DD-RSH-CAM gives Ta substituting for Mg in MgLa2GeO6 (R-3) (1 in 4) a theoretical widest band gap in the vicinity of the Fermi level of 4.418 eV, a theoretical energy gap between occupied and unoccupied states of 2.285 eV, a net μ_spin per cell of 3 Bohr magnetons and a max. atomic spin moment ms of 1.254 Bohr magnetons.

r2SCAN meta-GGA gives 4H-germanium a theoretical widest band gap in the vicinity of the Fermi level of 0.259 eV and a theoretical energy gap between occupied and unoccupied states of 0.259 eV.

HISS gives Se_Sb in monoclinic BaMg2Sb2 (#15) (1 in every 16 substituted) a theoretical widest band gap in the vicinity of the Fermi level of 1.707 eV, a theoretical energy gap between occupied and unoccupied states of 0.000 eV and a max. atomic spin moment ms of 0.060 Bohr magnetons.

N12 predicts that a (11-20)-oriented hexagonal ditantalum nitride surface (#162) (film 7.9 angstroms in thickness) has a D(E) averaged from about 0.2 eV below to about 0.2 eV above EF of 0.573 states/eV per atom.

DFT (PBEsol) predicts that a (10-11)-oriented rhombohedral Ta7Cr6 surface (#166) (film 8.4 angstroms in thickness) has a D(E) averaged from about 0.2 eV below to about 0.2 eV above EF of 1.172 states/eV per atom.

r2SCAN+SOC gives Bi_Sn in tetragonal CaMgSn (#129) (1 in every 8 substituted) a theoretical energy gap between occupied and unoccupied states of 0.000 eV.

r2SCAN meta-GGA predicts that a (010)-oriented orthorhombic HfTa5Mn6 surface (#65) (film 19.4 angstroms in thickness) (remark: doubtful: it includes the strain energy of another functional's geometry) has a surface energy γ of 2.8 J/m^2.

HSE06 hybrid DFT predicts that the (10-10) surface of YNi4Ga2Al (R-3m) (4.6 Å film) has an electron work function of 4.0 eV.

r2SCAN meta-GGA predicts that the (001) surface of Au2Ag8In (C2/m) (6.2 Å film) has a D(E) averaged from about 0.2 eV below to about 0.2 eV above EF of 0.322 states/eV per atom.

HSE06 hybrid DFT gives monoclinic Si8CGe7 (#8) a theoretical energy gap between occupied and unoccupied states of 0.139 eV.

DFT (PBEsol) gives orthorhombic RuRhPtAl3 (#38) (remark: without LO-TO splitting) a top zone-centre optical mode of 349 cm⁻¹.

optB88-vdW predicts that a neutral Se-on-Bi antisite in GeBi2Se4 (R-3m) (under +0.8% of biaxial strain in the (0001) plane (on the ordered crystal's own axes), 28-atom cell, from the pure elements) (remark: doubtful: it includes the strain energy of another functional's geometry) has a defect formation enthalpy ΔHf of -0.3 eV.

r2SCAN+rVV10 predicts that neutral V_Te (site 2 of 6) in triclinic Cd3HgZn2Te6 (#1) (36-atom supercell, elemental reference states) has a defect formation enthalpy ΔHf of 2.1 eV.

DFT (PBEsol) gives monoclinic Ca3Au4Ge2 (#12) a D(E) averaged from about 0.2 eV below to about 0.2 eV above EF of 0.429 states/eV per atom, an arithmetic mean of the Voigt and Reuss shear moduli of 29.46 GPa, a Young's modulus (Voigt–Reuss–Hill average) of 77.41 GPa, a Poisson's ratio (Voigt–Reuss–Hill average) of 0.314, a longitudinal sound speed in the polycrystalline material of 3.441 km/s and a transverse acoustic velocity vT in polycrystalline form of 1.792 km/s.

rVV10 predicts that tetragonal perovskite SnTiO3 (#99) has an E_f of -2.5 eV atom⁻¹.

BLYP predicts that delta-Pd2Al3 (P-3m1) has a D(E) averaged from about 0.4 eV below to about 0.4 eV above EF of 0.236 states/eV per atom.

HSE06 hybrid DFT predicts that a (11-20)-oriented rhombohedral Cd3HgS2Se2 surface (#160) (film 8.4 angstroms in thickness) has a mean nearest-neighbour distance of 2.530 Å, a slab thickness between the outermost nuclei of 6.990 Å and a separation of the closest pair of atoms of 2.475 Å.

HSE06 hybrid DFT gives the (100) surface of YAgSe2 (P-421m) (9.9 Å film) a theoretical Eg of 2.4 eV.

rSCAN gives a (001)-oriented B1 gallium phosphide surface (film 5.1 angstroms in thickness) (remark: doubtful: it includes the strain energy of another functional's geometry) a surface energy γ of 0.4 J/m^2. In the lab, GaP (zinc-blende, F-43m) shows a surface energy of 1.9 J/m² ((110) face).

N12-SX predicts that a (100)-oriented tetragonal ordered Cd0.8Zn0.2Te surface (#82) (film 15.2 angstroms in thickness) has an E_vac − E_CBM of 3.8 eV.

TM predicts that trigonal NiCo2Pt (#156) has a D(E) averaged from about 0.4 eV below to about 0.4 eV above EF of 0.951 states/eV per atom, an electron spin polarization in an energy window around EF of -63.87 % and a max. atomic spin moment ms of 1.825 Bohr magnetons.

HSE06 hybrid DFT gives O substituting for N in HfTiN (P3m1) (1 in 9) a substitution energy of -1.5 eV.

DFT (PBEsol) gives Al substituting for Sn in SnB2O3F2 (P31m) (1 in 8) (remark: doubtful) a theoretical widest band gap in the vicinity of the Fermi level of 2.273 eV. Experimentally, undoped SnB2O3F2 (P31m) has a band gap of 5.1 eV (powder, UV-vis reflectance).

r2SCAN meta-GGA gives neutral V_Ti in rhombohedral TiW2Mo4Al (#166) (32-atom supercell, elemental reference states) a defect formation enthalpy ΔHf of 4.0 eV.